Comparing methods with experiment: bulk modulus

CsCl-type BaTe
- expt.: 27.5 GPa (8-coordinate, high-pressure phase)
- calculated, r2SCAN+rVV10: 36.5 GPa
- calculated, AFQMC: 38.13 GPa

LaCrSb3 (Pbcm)
- expt.: 79.8 GPa (orthorhombic Pbcm, 300 K, synchrotron powder XRD in diamond anvil cell)
- calculated, r2SCAN+rVV10: 66.8 GPa

chalcopyrite ZnGeP2
- expt.: 79 GPa (energy-dispersive x-ray diffraction in a diamond anvil cell)
- calculated, RPA, on the r2SCAN structure: 87.1 GPa
- calculated, PBE0: 84.5 GPa
- calculated, BEEF-vdW, under hydrostatic pressure: 72.2 GPa
- calculated, HSE: 83.06 GPa
- calculated, GGA-PBEsol: 83.34 GPa

bct Sn (I4/mmm)
- expt.: 56.65 GPa (body-centered tetragonal, high-pressure phase, extrapolated to zero pressure, diamond anvil XRD)
- calculated, LDA+SOC: 58.03 GPa
- calculated, GGA-PBEsol: 55.47 GPa
- calculated, PET-OMAD-S (machine-learned potential): 52.74 GPa
- calculated, r²SCAN: 50.66 GPa
- calculated, GGA-PBE: 46.23 GPa